rSCAN run on MnB2 in Pmmn finished: N(E) within ~0.2 eV of E_F = 0.203 states/eV per atom, spin polarization around the Fermi energy = -20.29 %, largest atomic spin magnetic moment = 1.029 Bohr magnetons; vs lab value: MnB2 (P6/mmm): ordered moment 2.6 μB (powder, for Mn, neutron diffraction)
MACE-MPA-0+D3(BJ) (machine-learned potential) run on CS14 in R-3m finished: average volume per atom = 25.9 Å^3/atom; vs lab value: volume 25.30 Å³/atom (diffraction)